HSE06 run on In2Zn5Te4Se4 (space group No. 5) finished: V/N = 28.3 Å^3/atom
r2SCAN+D3(BJ)-ATM run on Cu3AgLa2As4 (space group No. 115), V_Cu (q = 0) defect (4-fold site), 30-site supercell, all Δμ = 0 relative to the elemental phases (remark: doubtful) finished: defect formation energy = -0.25 eV
r2SCAN+SOC run on CuZr4Mg (space group No. 123) finished: DOS within ~0.4 eV of E_F = 0.781 states/eV per atom
r2SCAN run on (010) AgCaSb surface (space group No. 62), 6.8 Å thick layer finished: electron affinity = 3.60 eV
PET-MAD-S 1.6 (machine-learned potential) run on Ti6CSb2 (space group No. 189), Cl_C defect, 1/6 substitution finished: substitution energy = 0.52 eV
PBEsol+SOC run on AlGaB2N4 (space group No. 156), Pb_Ga defect (site 2 of 2), 25% Pb doping (remark: doubtful) finished: total spin moment per cell = 0.419 μB, maximum atom-resolved spin moment = 0.103 μB, magnitude of the largest atomic orbital magnetic moment = 0.000 μB
HSE06 run on (11-20) PtRh2Ir surface (space group No. 166), 12.2 Å thick layer (remark: doubtful: it includes the strain energy of another functional's geometry) finished: surface formation energy = 2.66 J/m^2
LDA run on VTaZnO6 (space group No. 8) (remark: doubtful: it includes the strain energy of another functional's geometry) finished: mixing energy relative to ZnV2O6 and ZnTa2O6 in the C2/m structure = 10.63 meV/atom
MACE-MPA-0 (machine-learned potential) run on (100) FeLaSi2 surface (space group No. 63), 8.2 Å thick layer finished: surface formation energy = 1.40 J/m^2
r2SCAN run on (100) Ga5As4Sb surface (space group No. 82), 18.2 Å thick layer finished: electron affinity = 3.58 eV
PBEsol run on (100) W5NbTa2 surface (space group No. 139), 11.3 Å thick layer (remark: doubtful) finished: DOS within ~0.2 eV of E_F = 0.649 states/eV per atom
r2SCAN run on Ca2SiO4 (space group C2/c) finished: V/N = 13.5 Å^3/atom; vs experiment: Ca2SiO4 (P21/c): volume 12.36 Å³/atom (diffraction)